{"compound": "indium telluride (In₅Te₆)", "space_group": "C2/m, #12", "system": "-1.5% biaxial strain in the (010) plane", "method": "PBEsol", "density of states within about 0.4 eV of the Fermi level [states/eV per atom]": 0.294, "energy relative to the unstrained cell [meV/atom]": 2.867, "mean in-plane stress, positive in tension [GPa]": -1.085}
{"compound": "FeNbF6", "space_group": "Fm-3m", "method": "rVV10", "net moment [μB/atom]": 0.4}
{"compound": "cadmium mercury zinc oxide (CdHgZn₃O₅)", "space_group": "R3m, #160", "method": "r2SCAN", "volume [Å³/atom]": 14}
{"compound": "tin platinum selenide (SnPt₃Se₈)", "space_group": "C2/m, #12", "method": "r2SCAN+D3(BJ)", "lattice constant a [Å]": 11.23, "lattice constant b [Å]": 7.492, "lattice constant c [Å]": 6.474, "density [g/cm³]": 8.146, "mean distance to the nearest neighbour [Å]": 2.531, "β of the conventional cell [°]": 90.23}
{"compound": "Fe3ZnCd2", "space_group": "P4/mmm", "method": "PBEsol", "lowest optical phonon at the zone centre (negative if imaginary) [cm⁻¹]": 75.92}
{"compound": "Cd₂Pb₃Se₂Te₃", "space_group": "R3m, #160", "method": "PET-OMat-S (machine-learned potential)", "remark": "without LO-TO splitting", "top optical phonon [cm-1]": 136}
{"compound": "magnesium aluminum oxide (MgAl₁₀O₁₆)", "space_group": "R3m, #160", "system": "+1.6% uniaxial strain along [1-100]", "method": "HSE06", "volume [Å³/atom]": 9}
{"compound": "Pd-Sn compound Pd₈Sn₃", "space_group": "C2/m, #12", "method": "PBEsol", "density of states within about 0.4 eV of the Fermi level [states/eV per atom]": 0.422, "shear modulus (Hill average) [GPa]": 41.45, "Young's modulus (Hill average) [GPa]": 115.1, "Poisson's ratio (Hill average)": 0.388, "longitudinal speed of sound in a polycrystal [km/s]": 4.448, "transverse speed of sound in a polycrystal [km/s]": 1.902}
{"compound": "In5N3As2", "space_group": "I4/mmm", "method": "MS-B86bl", "computed band gap [eV]": 0.0}
{"compound": "Ta-W compound Ta₄W₅", "space_group": "I4/mmm, #139", "method": "PBEsol", "density of states within about 0.2 eV of the Fermi level [states/eV per atom]": 0.565, "shear modulus (Hill average) [GPa]": 99.38, "Young's modulus (Hill average) [GPa]": 265.3, "elastic constant C11 [GPa]": 418.0, "elastic constant C12 [GPa]": 202.1, "elastic constant C13 [GPa]": 182.7}
{"compound": "AlMgSbTe₄", "space_group": "I4̄, #82", "method": "HSE06", "computed smallest direct gap [eV]": 1.134, "hole mass (harmonic mean over directions) [m_e]": 0.382}
{"compound": "P₂SiZn", "space_group": "Pna2₁, #33", "system": "+1.5% uniaxial strain along [100]", "measured": "unstrained P2SiZn (I-42d): smallest direct gap 2.96 eV (300 K, electroreflectance)", "method": "r2SCANh", "computed smallest direct gap [eV]": 2.497, "median energy of the optical transitions [eV]": 5.426}
{"compound": "CaInCl3", "space_group": "R3m", "method": "AM05", "volume [Å³/atom]": 32}
{"compound": "sodium zinc fluoride (NaZnF₃)", "space_group": "R3c, #161", "measured": "NaZnF3 (Pnma): formation enthalpy -1344 kJ/mol, or -2.785 eV/atom (powder, 298 K, solution calorimetry in nitric acid)", "method": "PBEsol", "energy of formation [eV/atom]": -2.5}
{"compound": "BaNiO₆SbSr", "space_group": "F4̄3m, #216", "system": "-2% biaxial strain in the (001) plane", "method": "BLYP", "density of states within about 0.2 eV of the Fermi level [states/eV per atom]": 0.180}
{"compound": "barium scandium oxide (Ba₂Sc₂O₅)", "space_group": "P4/mmm, #123", "system": "at 3 GPa", "method": "MS2", "computed band gap [eV]": 1.7}
{"compound": "barium cobalt gold nitride (Ba₂CoAuN₂)", "space_group": "Pmmm, #47", "method": "MACE-MPA-0 (machine-learned potential)", "energy of formation [eV/atom]": -0.3}
{"compound": "Pt-Ag compound Pt₃Ag₅", "space_group": "R3̄m, #166", "method": "EAM (force field)", "bulk modulus [GPa]": 172}
{"compound": "lithium lanthanum niobium oxide (LiLa₂NbO₆)", "space_group": "P2₁/c, #14", "method": "r2SCAN", "remark": "doubtful", "hole mass (harmonic mean over directions) [m_e]": 2.428}
{"compound": "ordered CdSe₀.₁₂₅Te₀.₈₇₅", "space_group": "R3m, #160", "method": "MACE-MPA-0 (machine-learned potential)", "volume [Å³/atom]": 36}
{"compound": "Hf3Mn2Ag", "space_group": "P4/mmm", "system": "at 5 GPa", "method": "r2SCAN", "computed band gap [eV]": 0.0}
{"compound": "B₂CNi₂U", "space_group": "I4/mmm, #139", "method": "optB86b-vdW", "volume [Å³/atom]": 11}
{"compound": "palladium chromium telluride (PdCr₂Te₄)", "space_group": "C2/m, #12", "method": "PET-OMat-S (machine-learned potential)", "remark": "not the ground state", "shear modulus (Hill average) [GPa]": 21.00, "Young's modulus (Hill average) [GPa]": 55.36, "Poisson's ratio (Hill average)": 0.318, "longitudinal speed of sound in a polycrystal [km/s]": 3.321, "transverse speed of sound in a polycrystal [km/s]": 1.716, "elastic Debye temperature [K]": 198.4}
{"compound": "MgSnB4", "space_group": "P6/mmm", "method": "PBEsol", "remark": "without LO-TO splitting", "top optical phonon [cm-1]": 599}